Simulation summary

Compound  Symmetry  Case  Theory  Remark  Result  experiment
Pt3Se4Te2  No. 156  biaxially strained by +2% in the (0001) plane  DFT (LDA)  -  mean atomic volume 20.8 Å3/atom  -
Zn2SO4  No. 13  biaxially strained by -0.75% in the (001) plane  DFT (LDA)  -  direction-averaged hole mass m_h (harmonic mean) 0.624 m₀; total energy per atom referenced to zero strain 0.431 meV/atom; half-trace of the in-plane stress tensor (compression negative) -0.680 GPa  -
SbTiO3  No. 99  -  DFT-r2SCAN  not the ground state  electronic density of states near the Fermi level (within about 0.4 eV) 0.280 states/eV per atom; highest spin magnetic moment among all atomic sites 0.646 Bohr magnetons  -
TiSSe  No. 187  constrained to the MoSSe lattice  r2SCAN+rVV10  -  electronic density of states near the Fermi level (within about 0.4 eV) 0.367 states/eV per atom  -
VSiC2  No. 6  -  PET-OMat-S (machine-learned potential)  -  lowest zone-center optical phonon frequency (negative if imaginary) -115.7 cm⁻¹  -
zincblende zinc telluride  -  biaxially strained by +2% in the (001) plane  DFT-PBEsol  without LO-TO splitting  highest optical phonon frequency at Γ 181 cm⁻¹  unstrained ZnTe (zinc blende, F-43m): highest zone-centre phonon 177 cm⁻¹ (single crystal, 300 K, off-resonance Raman)
GaB5N6  P-62m  -  PET-OMAD-S+D3(BJ) (machine-learned potential)  -  lowest zone-center optical phonon frequency (negative if imaginary) -101.7 cm⁻¹  -
Pd  Fm-3m  +0.5% uniaxial strain along [111]  PET-OMAD-S (machine-learned potential)  -  total energy per atom referenced to zero strain 0.212 meV/atom; uniaxial stress (tension positive) 0.897 GPa  -
β-disodium disulfide  -  external pressure of 4 GPa  SevenNet-l3i5 (machine-learned potential)  -  mean atomic volume 19.9 Å3/atom  NaS (R-3m) at ambient pressure: volume 26.23 Å³/atom (diffraction)
ordered In0.2Ga0.8N  No. 160  shear strain of +3% between the [11-20] and [1-100] directions  GFN1-xTB (tight binding)  -  total energy per atom referenced to zero strain 1.958 meV/atom; τ 1.533 GPa  -
BiAsS3  -  2D sheet, constrained to the BiSbS3 lattice  DFT-PBEsol  -  ionization potential 6.00 eV  -
CuCdS2  No. 115  -  DFT-PBE  -  electronic density of states near the Fermi level (within about 0.2 eV) 0.802 states/eV per atom; avg. Fermi velocity v_F 2.908 10⁵ m/s  -
TiSeTe  No. 160  constrained to the MoSeTe lattice  DFT-r2SCAN  -  electronic density of states near the Fermi level (within about 0.2 eV) 0.673 states/eV per atom; avg. Fermi velocity v_F 2.694 10⁵ m/s  -
ScCa2TaO6  No. 25  -  MACE-MPA-0 (machine-learned potential)  -  mean atomic volume 13.6 Å3/atom  -
ordered Cd0.8Hg0.2S  No. 156  P3m1 ordering, 10% unlike pairs  DFT-PBEsol  -  E − E(P3m1 order, 20% unlike pairs) -0.383 meV/atom  -
GdFe6Sn6  No. 191  -  PBE+U  -  a 5.434 Å; cell parameter along the c axis 8.985 Å  -